First-principles data

- γ-Ge3N4 [Fd-3m]: r²SCAN+D3(BJ) relative permittivity ε_r (electronic contribution, averaged over directions) 6.246, directionally averaged long-wavelength refractive index 2.499, birefringence Δn (n_e − n_o) 0.000; vs experimental value: refractive index 2.4 (Brillouin scattering combined with laser ultrasonics)
- K2SnCl2I4 [C2/m]: r²SCAN+D3(BJ)-ATM (remark: doubtful) relative permittivity ε_r (electronic contribution, averaged over directions) 3.756, directionally averaged long-wavelength refractive index 1.938
- BeZnCd4Se6 [Cm]: PBEsol (remark: doubtful) relative permittivity ε_r (electronic contribution, averaged over directions) 7.332, directionally averaged long-wavelength refractive index 2.708
- tricalcium silicate [P-43m]: PBEsol relative permittivity ε_r (electronic contribution, averaged over directions) 3.371, directionally averaged long-wavelength refractive index 1.836, birefringence Δn (n_e − n_o) 0.000; vs experimental value: Ca3SiO5 (alite): refractive index 1.718 (at 589 nm); Ca3SiO5 (hatrurite, R3m): size of the birefringence 0.006 (at 589 nm, approximate value, natural mineral)
- BeCN2 [I-42d]: BLYP relative permittivity ε_r (electronic contribution, averaged over directions) 3.603, directionally averaged long-wavelength refractive index 1.898, birefringence Δn (n_e − n_o) 0.513
- Au2Sc2SeS3 [Cm]: PBEsol (remark: doubtful) relative permittivity ε_r (electronic contribution, averaged over directions) 8.120, directionally averaged long-wavelength refractive index 2.849
- pyrochlore Sc2Si2O7 [Fd-3m], -3% biaxial strain in the (111) plane: r²SCAN relative permittivity ε_r (electronic contribution, averaged over directions) 4.082, directionally averaged long-wavelength refractive index 2.020, birefringence Δn (n_e − n_o) 0.005; vs experimental value: unstrained Sc2Si2O7 (thortveitite, C2/m): refractive index 1.756 (single crystal, at 589 nm, least principal value)
- Cd3ZnTeS3 [Pmm2]: PBEsol (remark: doubtful) relative permittivity ε_r (electronic contribution, averaged over directions) 7.205, directionally averaged long-wavelength refractive index 2.684